Computed values

Mo3Ir (Pm-3n) | HSE06 hybrid DFT | density of states N(E) averaged over approximately E_F ± 0.2 eV: 0.811 states/eV per atom
Pb₄S₃Te (#12) | WC (remark: doubtful: it includes the strain energy of another functional's geometry) | formation enthalpy: -0.48 eV atom⁻¹
RbGaBr₂Cl (#2) | r2SCAN meta-GGA (remark: doubtful) | hole effective mass (harmonic mean over directions): 1.934 m_0
LiSc2In (Cmcm) | r2SCAN+rVV10+SOC | calculated band gap E_g: 0.00 eV
antifluorite Mg₂Ge (#225) | TASK | calculated band gap E_g: 0.86 eV; vs measured: band gap 0.57 eV (0 K, indirect)
Ta₂HfSi₂C₅ (#156) | DFT-LDA | density of states N(E) averaged over approximately E_F ± 0.2 eV: 0.302 states/eV per atom
ReO₃ (#123) | r2SCAN meta-GGA | bulk resistivity at room temperature: 5.9 μΩ-cm; vs measured: ReO3 (Pm-3m): resistivity 6.95 μΩ cm (300 K)
SnSiGe₂ (#156), 4.5 GPa | v2-sregTM | density of states N(E) averaged over approximately E_F ± 0.2 eV: 0.087 states/eV per atom
GaAlP₂ (#160) | PET-OMAD-S (machine-learned potential) | atomic volume: 20.5 A^3/atom
Ti₃MoSi₂ (#65) | SevenNet-l3i5 (machine-learned potential) | bulk elastic modulus: 139 GPa
Al₂PSb (#26), 6 GPa | DD-RSH-CAM | calculated smallest valence-to-conduction band gap at the same k-point: 1.357 eV
AuGaSe₂ (#84) | DFT-LDA | formation enthalpy: -0.26 eV atom⁻¹